DFT results

[r²SCAN] La15Pt44B16 (space group P4): shear modulus G = 62 GPa, modulus of elasticity in tension = 165 GPa
[r²SCAN] LuHf2Pt3Sn2Bi (space group Cmc21, #36), (110) surface plane: surface energy = 1.32 J m-2
[r²SCAN+rVV10] LiBaMgGaSiN4 (space group P42, #77): volume per atom = 12.4 A^3/atom
[r²SCAN] Zr3C (space group R-3m): shear modulus G = 46 GPa, modulus of elasticity in tension = 123 GPa
[HSE] Bi2ZrO5 (space group Pnma, #62): volume per atom = 13.3 A^3/atom
[HSE06, as a correction to r²SCAN] K3DySc2O6 (space group P63/mcm), (0001) surface (remark: 4f levels left out): IP (HSE06, most stable facet) = 1.56 eV, electron affinity χ calculated with HSE06 = -3.95 eV
[r²SCAN] Lu2AgGa (space group Fm-3m, #225), neutral vacancy on the gallium sublattice (VGa), Ga-rich: energy of formation = 2.54 eV
[r²SCANh] Cs2Cd2O3 (space group P21/c, #14): calculated energy band gap = 2.02 eV
[r²SCAN] HfZnSi (space group Pnma, #62), (112) surface plane: surface energy = 1.51 J m-2
[r²SCAN+rVV10] rutile GeO2: formation enthalpy = -1.90 eV atom⁻¹ [lab value: formation enthalpy = -580.1 kJ/mol (298.15 K)]
[r²SCAN] Zn2V2O7 (space group P21/c, #14): shear modulus G = 47 GPa, modulus of elasticity in tension = 122 GPa
[HSE] double perovskite Y2CoMnO6: volume per atom = 10.7 A^3/atom
[r²SCAN+rVV10] MgHg2Se2S (space group Cmc21, #36), (100) surface plane: IP = 6.18 eV
[derived from HSE06, and from the study of doping limits (r²SCAN, against HSE06's band edges)] Y5AgSe8 (space group C2/m, #12): doping-limit window width = 0.46 eV
[r²SCAN] RhPb2 (space group I4/mcm), (100) surface: surface energy = 0.55 J m-2
[r²SCAN] Ti3CN2 (space group I4/mmm, #139), (001) surface plane: workfunction = 2.88 eV
[r²SCAN, harmonic] HfAl8C7 (space group R-3m, #166): lowest Γ-point optical phonon frequency (r2SCAN, negative if imaginary) = 73 1/cm, highest zone-centre mode frequency from r²SCAN, neglecting LO–TO splitting = 880 1/cm, lowest wavenumber of the cell-doubling phonons calculated with r2SCAN (negative if imaginary) = 37 1/cm, max. imag. phonon freq. (r2SCAN, listed as negative, 0 if none) = 0 1/cm, highest frequency in the r²SCAN phonon dispersion = 880 1/cm, average phonon frequency ⟨ω⟩ calculated with r2SCAN = 458 1/cm
[r²SCAN] K3VO4 (space group P213, #198): formation enthalpy = -2.35 eV atom⁻¹
[r²SCAN] ordered Ta0.5Nb0.5 (space group P4/nmm, #129), (001) surface plane: surface energy = 2.37 J m-2
[r²SCAN+U] SrMg11Ni24O36 (space group Cmmm, #65): calculated energy band gap = 3.44 eV
[r²SCAN] Ni2Hf3S6 (space group P31m): calculated energy band gap = 0.31 eV
[r²SCAN] HfGe2 (space group I41/amd), (116) surface: adsorption energy of intact H2 (r²SCAN) = -0.44 eV
[r²SCAN] rock-salt MnN (space group Fm-3m) (remark: 100% if the elements aren't told apart): dominant facet family's share of the equilibrium crystal shape (ECS) area = 67 %
[r²SCAN+U+rVV10] CuGeSiO5 (space group P21/c, #14): total magnetic moment per atom = 0.00 Bohr magnetons per atom